crystal, space group, system, expt., method, remark, result
rhombohedral RhAl₃S₆, R3̄, uniaxial strain ε = +0.8% along [0001], -, r²SCAN, -, lattice constant a 5.997 Å; lattice constant c 16.95 Å; density 3.549 g/cm³; mean distance to the nearest neighbour 2.384 Å; shortest distance from S to its first shell of neighbours 2.379 Å; longest distance from S to its first shell of neighbours 2.444 Å
CaZnSn, F-43m, -, -, GGA-PBEsol, without LO-TO splitting, top optical phonon 207 cm⁻¹
hexagonal InPd, P6₃/mmc, at the lattice parameters of InCu, -, GGA-PBEsol, -, density of states within about 0.2 eV of the Fermi level 0.354 states/eV per atom; mean Fermi velocity 9.061 10⁵ m/s
Mg3BN3, P63/mmc, +0.8% biaxial strain in the (10-10) plane, unstrained Mg3BN3 (P63/mmc): volume = 12.46 Å³/atom (diffraction), PET-OMat-S (machine-learned potential), -, volume 12.8 Å³ per atom
triclinic Na₃LiSn₂O₆, P1, -, -, r²SCAN, -, energy of formation -1.85 eV per atom
tetragonal SrMgSF₂, P4mm, -, -, r²SCAN, -, volume 17.4 Å³ per atom
orthorhombic InGaPSb, Pmm2, -, -, PET-OMat-S (machine-learned potential), -, lowest optical phonon at the zone centre (negative if imaginary) 32.95 cm⁻¹
hexagonal Mn₂N, P6₃/mmc, "ε_biax = +3.6% in the (0001) plane, all other strains zero", -, HSE12s, -, "density of states within about 0.2 eV of the Fermi level 0.286 states/eV per atom; energy relative to the unstrained cell 34.45 meV/atom; mean in-plane stress, positive in tension 15.71 GPa"